1. Ti$_{5}$Ge$_{2}$Sb (space group I4/mcm), neutral Sb antisite on the Ge site, periodic cell with 32 atoms: r2SCAN density of states within about 0.4 eV of the Fermi energy 0.884 states/eV per atom
2. SrPd$_{4}$Si (space group Pmma), neutral Pd vacancy (site 1 of 3), periodic cell with 24 atoms: PBEsol density of states within about 0.4 eV of the Fermi energy 0.344 states/eV per atom
3. ordered Sn$_{0.5}$Ge$_{0.4375}$Si$_{0.0625}$ (space group P3m1), neutral Sn vacancy (site 4 of 8), periodic cell with 48 atoms: r2SCAN+SOC density of states within about 0.4 eV of the Fermi energy 0.175 states/eV per atom
4. Ni2ZnAl2 (space group P4/mbm), neutral Al-on-Ni antisite, 30-atom cell: BLYP density of states within about 0.4 eV of the Fermi energy 0.259 states/eV per atom
5. Mg$_{2}$La$_{2}$Sb$_{2}$N (space group I4/mmm), neutral N vacancy, periodic cell with 35 atoms: r2SCAN density of states within about 0.4 eV of the Fermi energy 0.352 states/eV per atom
6. D019 Fe3Ge (space group P63/mmc): AM05 density of states within about 0.4 eV of the Fermi energy 0.883 states/eV per atom, spin polarization ratio near the Fermi energy -27.15 %, maximum site-projected spin moment 2.078 μ_B; vs expt.: ordered moment = 2 μB (hexagonal kagome, Mn3Sn type, for Fe)
7. Ca$_{3}$AlO (space group Pm$\bar{3}$m), Fe incorporated on the Al sublattice, x_Fe = 12.5%: r2SCAN+rVV10 density of states within about 0.4 eV of the Fermi energy 0.477 states/eV per atom, maximum site-projected spin moment 3.643 μ_B
8. Nb2Ni9Cu (space group P4/mmm), W substituting for Nb, 1 in 8: r2SCAN density of states within about 0.4 eV of the Fermi energy 0.618 states/eV per atom
9. CaYS$_{2}$ (space group P6$_{3}$/mmc), Zr incorporated on the Ca sublattice, site fraction 1/8: optB86b-vdW (remark: doubtful: the average over energy may be far from the value at the Fermi level itself, and can even change the other way) density of states within about 0.4 eV of the Fermi energy 0.370 states/eV per atom
10. Cu$_{2}$ZnAl$_{2}$ (space group P2/c), Ga incorporated on the Zn sublattice, site fraction 1/6: optB86b-vdW density of states within about 0.4 eV of the Fermi energy 0.224 states/eV per atom
11. PtPd5GeSi2 (space group Amm2), Cu substituting for Pd (site 3 of 3), 1 in 20: r2SCAN density of states within about 0.4 eV of the Fermi energy 0.177 states/eV per atom
12. VCuAl (space group P4/nmm): OFR2 density of states within about 0.4 eV of the Fermi energy 0.573 states/eV per atom
13. Ta$_{2}$W$_{3}$C$_{5}$ (space group Amm2), neutral Ta vacancy, periodic cell with 30 atoms: v2-sregTM density of states within about 0.4 eV of the Fermi energy 0.433 states/eV per atom
14. V$_{3}$Rh$_{5}$ (space group Amm2), neutral Rh vacancy (site 1 of 3), periodic cell with 32 atoms: PBEsol density of states within about 0.4 eV of the Fermi energy 1.082 states/eV per atom, spin polarization ratio near the Fermi energy 0.82 %, net magnetic moment of the simulation cell (spin only) 1.45 μ_B, maximum site-projected spin moment 0.347 μ_B
15. Pt2Ni3CuAl6 (space group Cm): HSE06 density of states within about 0.4 eV of the Fermi energy 0.222 states/eV per atom
16. LaNiSb2 (space group P4/nmm): LDA density of states within about 0.4 eV of the Fermi energy 0.624 states/eV per atom
17. TiPd$_{2}$ (space group I4/mmm): HSE12s density of states within about 0.4 eV of the Fermi energy 0.449 states/eV per atom
18. ScZr$_{4}$Ni$_{5}$Sn$_{5}$ (space group R3m): HSE06 density of states within about 0.4 eV of the Fermi energy 0.299 states/eV per atom
19. HfZrSbAs (space group P-6m2), neutral Hf vacancy, 32-atom cell: optB88-vdW density of states within about 0.4 eV of the Fermi energy 0.447 states/eV per atom
20. Mo3ReS7Te (space group Pm), neutral S vacancy (site 2 of 7), 24-atom cell: rVV10 density of states within about 0.4 eV of the Fermi energy 0.441 states/eV per atom, spin polarization ratio near the Fermi energy 3.41 %, net magnetic moment of the simulation cell (spin only) 0.439 μ_B, maximum site-projected spin moment 0.140 μ_B
21. TaMoS$_{3}$Se (space group Cm): PBEsol density of states within about 0.4 eV of the Fermi energy 0.374 states/eV per atom
22. Hf$_{2}$RhAu$_{3}$ (space group P4mm), Mn incorporated on the Hf sublattice (next to 6 Au and 4 Rh), site fraction 1/8: r2SCAN+rVV10 density of states within about 0.4 eV of the Fermi energy 0.436 states/eV per atom, spin polarization ratio near the Fermi energy 7.89 %, net magnetic moment of the simulation cell (spin only) 4.396 μ_B, maximum site-projected spin moment 4.252 μ_B
23. NbWMn4 intermetallic (space group F-43m, cubic), substitutional Mo impurity at the W site, 1 in every 4 substituted: r2SCAN density of states within about 0.4 eV of the Fermi energy 1.010 states/eV per atom, spin polarization ratio near the Fermi energy 37.57 %, maximum site-projected spin moment 1.917 μ_B
24. Pd$_{2}$Cu$_{3}$ (space group C2/m), Ni incorporated on the Pd sublattice, site fraction 1/12: PBEsol density of states within about 0.4 eV of the Fermi energy 0.510 states/eV per atom
25. A15 V3Sn (space group Pm-3n), Ge substituting for Sn, 1 in 8: PBEsol density of states within about 0.4 eV of the Fermi energy 1.311 states/eV per atom
26. HfFePtAl (space group F$\bar{4}$3m): HSE06 density of states within about 0.4 eV of the Fermi energy 0.423 states/eV per atom, spin polarization ratio near the Fermi energy -0.54 %, maximum site-projected spin moment 1.779 μ_B
27. BaMg$_{7}$Al$_{5}$ (space group Cm): sX-LDA density of states within about 0.4 eV of the Fermi energy 0.381 states/eV per atom
28. CaLa$_{3}$Se$_{4}$ (space group Pm$\bar{3}$m): MVS density of states within about 0.4 eV of the Fermi energy 0.504 states/eV per atom
29. MoNiAs (space group P$\bar{6}$2m): r2SCAN+SOC density of states within about 0.4 eV of the Fermi energy 0.676 states/eV per atom
30. Hf$_{2}$Pt$_{9}$Ga (space group P4/mmm), neutral Pt antisite on the Hf site, periodic cell with 24 atoms: PBEsol density of states within about 0.4 eV of the Fermi energy 0.727 states/eV per atom
31. Zr$_{6}$NO (space group R$\bar{3}$), neutral O vacancy, periodic cell with 32 atoms: HSE06 density of states within about 0.4 eV of the Fermi energy 0.473 states/eV per atom
32. Hf$_{2}$Zr$_{2}$CoRuSi$_{4}$ (space group Cm): PBEsol density of states within about 0.4 eV of the Fermi energy 0.568 states/eV per atom, mixing energy relative to HfZrCoSi$_{2}$ and HfZrRuSi$_{2}$ in the C2/m structure 9.485 meV/atom